Computed values

| crystal | symmetry | case | theory | net magnetization [Bohr magnetons per atom] | experiment |
|---|---|---|---|---|---|
| Co4Pd3Ru | Immm | - | r2SCAN meta-GGA | 1.36 | - |
| Ni2Au2Co | I4mm, no. 107 | fixed CoPd2Ni2 cell | DFT (PBEsol) | 0.49 | - |
| BiUTe | P4/nmm, no. 129 | ε_biax = +1% in the (001) plane | rVV10 | 0.92 | unstrained BiUTe (P4/nmm): saturation moment per atom 0.7333 μB (single crystal, along c, 2 K, VSM magnetisation against field) |
| MnTl3Cl5 | I4/mcm, no. 140 | - | r2SCAN meta-GGA | 0.56 | - |
| PdNi2Co | P4/mmm, no. 123 | ε_biax = -1% in the (001) plane | DFT (PBEsol) | 0.81 | - |
| Cu4Co5Ge2Sb | P3m1, no. 156 | - | DFT (PBEsol) | 0.34 | - |
| Ni3Co3PdMn | Amm2, no. 38 | - | DFT (PBEsol) | 1.27 | - |
| Pt14VTi | Imm2, no. 44 | - | DFT (PBEsol) | 0.02 | - |